Computed values

| Compound | Space group | System | Method | Remark | Result | measured |
|---|---|---|---|---|---|---|
| HfSSe | R3m, rhombohedral | under uniaxial strain of -1% in the [1-100] direction | PBE+D3(BJ) | doubtful: the gap is so narrow that the bands may be inverted | harmonic mean of the directional hole effective masses 0.314 mₑ | - |
| Cu₂HgSiSe₄ | I-4, tetragonal | ε_biax = -2.4% in the (001) plane, all other strains zero | DFT-PBEsol | doubtful: the gap is so narrow that the bands may be crossed or inverted | calculated E_g^dir 0.062 eV | - |
| YLaSiGeO₇ | P1, triclinic | under biaxial strain of +1.2% in the (010) plane | DFT-PBE | doubtful | harmonic mean of the directional hole effective masses 2.415 mₑ | - |
| ZnCl₂ | - | freestanding sheet | DFT-r2SCAN | - | ionization potential 8.19 eV | - |
| Co₃PdSi₈ | Pmmm, orthorhombic | - | DFT (LDA) | - | ΔE_f -0.52 eV/atom | - |
| Ag | - | at a pressure of 12 GPa | SCC-DFTB (tight binding) | - | atomic volume 17.5 Å³ per atom | Ag (Fm-3m) at ambient pressure: volume 17.05 Å³/atom (293 K, diffraction) |
| Sr₂ZrNbO₆ | P4/mmm, tetragonal | - | DFT-r2SCAN | doubtful: it includes the strain energy of another functional's geometry | ΔE_f -3.29 eV/atom | - |
| NbTi₅O₁₂ | C2/m, monoclinic | under biaxial strain of -1.6% in the (001) plane | DFT-PBEsol | - | unit-cell edge length a 8.676 Å; b 6.465 Å; c lattice constant 7.211 Å; ρ 4.662 g/cm^3; average nearest-neighbor distance 1.936 Å; shortest O–neighbor distance in the first coordination shell 1.903 Å | - |
| MnNi₃ | P4/mmm, tetragonal | - | DFT-PBEsol | - | atomic volume 10.8 Å³ per atom | MnNi3 (Pm-3m): volume 11.60 Å³/atom (diffraction) |
| NiTi₂ | Fm-3m, cubic | - | PET-MAD-S 1.6 (machine-learned potential) | - | atomic volume 16.3 Å³ per atom | NiTi2 (Fd-3m): volume 14.94 Å³/atom (diffraction) |
| TiNbSi₄ | F222, orthorhombic | under uniaxial strain of +0.75% in the [001] direction | DFT-PBEsol | - | near-Fermi-level density of states (DOS, window half-width ≈ 0.2 eV) 0.262 states/eV per atom; uniaxial stress (tension positive) 3.075 GPa | - |
| anti-CdCl2-type Cs₂O | - | under biaxial strain of -2.4% in the (0001) plane | DFT-PBE | - | atomic volume 36.7 Å³ per atom | unstrained Cs2O (R-3m): volume 33.10 Å³/atom (diffraction) |